According to r²SCAN0, m-gallium telluride (based on the r²SCAN-rVV10 crystal structure) has a calculated smallest direct gap of 2.52 eV. In experiments on it, the band gap is 1.66 eV (layered, 300 K). At the DFT (r2SCAN) level, OsGe2 (space group C2/m) shows an enthalpy of formation of -0.1 eV/atom. At the DFT (PBEsol) level, scandium aluminate perovskite (space group No. 62) shows an incompressibility of 219 GPa. As measured, it has a bulk modulus of 232 GPa (orthorhombic perovskite, 298 K). According to DFT-LDA, Ba2SmInSe5 (space group Cmc21) has an a of 4.233 Å, a b-axis lattice constant of 18.455 Å and a c of 12.998 Å. Measurements on Ba2SmInSe5 (Cmc21) find a = 4.287, b = 18.805, c = 13.25 Å (153 K, diffraction, on the paper's own axes).